First-principles data

Formula	Symmetry	System	Functional	Remark	Result	experimental value
3C-carborundum	F-43m	under biaxial strain of -3% in the (001) plane, other dimensions fixed	MACE-MPA-0+D3(BJ) (machine-learned potential)	without LO-TO splitting	ω_max(Γ) 821 cm-1	unstrained SiC (3C (zinc blende), F-43m): highest zone-centre phonon = 797.5 cm⁻¹ (292 K, FTIR reflectance)
rhombohedral LiBiPb2O6	R3	-1.5% (0001) biaxial strain	vdW-DF-C09	-	elastic strain energy 3.478 meV/atom; avg. in-plane stress (+ = tension) -2.629 GPa	-
BaNbAg2Sb4	P4mm	on the lattice of BaZrAg2Sb4	DFT-LDA	-	mean nearest-neighbor separation 2.916 Å; average Nb-site bond length (12 nearest neighbors) 3.141 Å	-
monoclinic InGaPAs	Cm	-	HSE06@PBE	-	theoretical VBM–CBM gap 0.84 eV	-
cubic La3MnBr3	Pm-3m	-	PET-OMat-S (machine-learned potential)	not the ground state	G_VRH 20.20 GPa; VRH Young's modulus 51.99 GPa; C11 87.62 GPa; C12 17.18 GPa; C44 13.67 GPa; Poisson's ratio (Hill) 0.287	-
HgZnTe2	P-4m2	-	GGA-PBEsol	without LO-TO splitting	ω_max(Γ) 174 cm-1	-
hexagonal CaGa2	P6_3/mmc	+2% (0001) biaxial strain	PET-OMat-S (machine-learned potential)	-	cell volume per atom 22.1 Å^3/atom	-
orthorhombic Pd3Nb2Se8	Pbam	+2% (001) biaxial strain	GGA-PBEsol	doubtful	harmonic average of the effective mass of holes over crystal directions 1.096 mₑ	-
orthorhombic ScTaO2	Pnnm	-	GGA-PBEsol	-	maximum first-shell O–neighbour separation r_max 2.245 Å	-
gallium monosulfide	-	free-standing 2D crystal	GGA-PBEsol	without LO-TO splitting	ω_max(Γ) 360 cm-1	-
tetragonal bismuth oxyselenide	I4/mmm	+0.8% (001) biaxial strain	MACE-MPA-0 (machine-learned potential)	-	elastic strain energy 1.381 meV/atom; avg. in-plane stress (+ = tension) 1.442 GPa	-
monoclinic TiSn3S4Se4	Cm	-	PET-OMAD-S (machine-learned potential)	-	lowest ω_opt(Γ) (< 0 if imaginary) 46.66 cm-1	-
triclinic HfTiBr5Cl3	P1	-1.5% (001) biaxial strain	PET-OMAD-S+D3(BJ) (machine-learned potential)	-	cell volume per atom 26.3 Å^3/atom	-
W3Mo4	R3m	+0.75% uniaxial strain along [0001]	EAM (force field)	-	cell volume per atom 15.9 Å^3/atom	-
antifluorite dimagnesium germanide	-	at a pressure of 1 GPa	HSE06 hybrid DFT	-	theoretical lowest direct bandgap 1.942 eV	Mg2Ge (Fm-3m) at ambient pressure: smallest direct gap = 1.64 eV
tetragonal SnSi4C5	I-4m2	shear strain of +5.4% between the [100] and [001] directions	GGA-PBE	doubtful	mean clamped-ion dielectric constant 7.673; static refractive index n(0) averaged over directions 2.770	-